Computed values

r²SCAN predicts that calcium incorporated on the zinc sublattice in chalcopyrite As2SnZn [I-42d] (1 in every 8 substituted) has a calculated widest gap near the Fermi level of 0.319 eV and a calculated gap between filled and empty levels of 0.319 eV. When undoped As2SnZn (I-42d) is measured, the band gap is 0.65 eV.
HISS predicts that a neutral mercury antisite on the zinc site (site 3 of 4) in Cd3HgS8Zn4 [Pm] (simulation box of 32 atoms) has a calculated widest gap near the Fermi level of 2.383 eV and a calculated gap between filled and empty levels of 2.383 eV.
LC-ωPBE gives germanium incorporated on the tin sublattice in orthorhombic Cd2O4Sn (1 in every 4 substituted) a calculated widest gap near the Fermi level of 7.525 eV and a calculated gap between filled and empty levels of 7.525 eV.
r²SCAN predicts that antimony incorporated on the sulfur sublattice (6-fold site) in Mg6S8Zr [I4/mmm] (1 in every 16 substituted) has a calculated widest gap near the Fermi level of 1.318 eV and a calculated gap between filled and empty levels of 0.000 eV.
HSE gives Ba2CaS4Sr [P2/m] a calculated widest gap near the Fermi level of 3.115 eV and a calculated gap between filled and empty levels of 3.115 eV.
HSE predicts that a neutral magnesium antisite on the cadmium site (site 2 of 5) in Cd5HgMgTe7 [P1] (simulation box of 28 atoms) has a calculated widest gap near the Fermi level of 1.528 eV and a calculated gap between filled and empty levels of 1.528 eV.
sX-LDA predicts that germanium incorporated on the carbon sublattice (site 3 of 8) in 24R-CSi (with 3.12% germanium) has a calculated widest gap near the Fermi level of 0.467 eV and a calculated gap between filled and empty levels of 0.467 eV. Experiment gives undoped CSi (24-layer polytype, R3m) a band gap of 2.73 eV (the lowest indirect exciton gap, at an unstated temperature).
DFT-LDA gives HfO6Pb2Ti [Cm] a calculated widest gap near the Fermi level of 2.716 eV and a calculated gap between filled and empty levels of 2.716 eV.
HSE predicts that selenium incorporated on the sulfur sublattice (next to 6 Ca) in Ca2MgS3 [P-3m1] (1 in every 12 substituted) has a calculated widest gap near the Fermi level of 3.535 eV and a calculated gap between filled and empty levels of 3.535 eV.
HSE gives iodine incorporated on the sulfur sublattice (site 4 of 4) in Cd5S6Zn [R3] (1 in every 12 substituted) a calculated widest gap near the Fermi level of 1.983 eV and a calculated gap between filled and empty levels of 0.000 eV.
HSE gives wurtzite CdTe a calculated widest gap near the Fermi level of 1.582 eV and a calculated gap between filled and empty levels of 1.582 eV. As measured, CdTe (wurtzite, P63mc) has a band gap of 1.53 eV (nanostructure, micro-photoluminescence).
rVV10 gives a neutral Hf vacancy (site 1 of 2) in Hf2ZrTiS8 [P3m1] (36-atom cell) a calculated widest gap near the Fermi level of 0.468 eV and a calculated gap between filled and empty levels of 0.468 eV.